SnSi₃C₂Ge₂ [P3m1, no. 156], (112̄0) surface plane, 7.2 Å thick layer / DFT (PBEsol) / surface energy: 0.84 J/m²
Ta₃In [P4/mmm, no. 123], (110) surface plane, 4.8 Å thick layer / DFT (PBEsol) / work function: 4.80 eV
Mg₂LaZn₂Sn₂, (112̄0) slab, ≈9-Å-thick layer with the outermost Mg substituted by Li, indices in the ordered crystal's lattice basis / DFT (PBEsol) / work function: 3.77 eV
ScZrRuIn [P4mm, no. 99], (110) surface plane, 6.8 Å thick layer / HISS (remark: doubtful) / work function: 4.16 eV
RbHS [P2₁/m, no. 11], (010) surface plane, 5.0 Å thick layer / DFT (r2SCAN) / calculated smallest direct gap: 3.646 eV
Ti₆N [P3̄1m, no. 162] / DFT (r2SCAN) / density of states within about 0.4 eV of the Fermi level: 0.819 states/eV per atom
AgSbS2 [P2/c], (001) surface, 5.4 Å film / hybrid DFT (HSE06) / calculated smallest direct gap: 1.702 eV [experiment: bulk AgSbS2 (miargyrite, monoclinic, Cc): band gap 1.72 eV (powder, diffuse reflectance spectroscopy)]
PtPd₄Au₄ [I4/mmm, no. 139] / PET-OMAD-S (machine-learned potential) / elastic constant C44: 63.25 GPa / highest zone-centre vibration of the computed cell: 181.2 cm⁻¹ / Poisson's ratio (Hill average): 0.392 / longitudinal speed of sound in a polycrystal: 3.862 km/s / transverse speed of sound in a polycrystal: 1.629 km/s / elastic Debye temperature: 219.4 K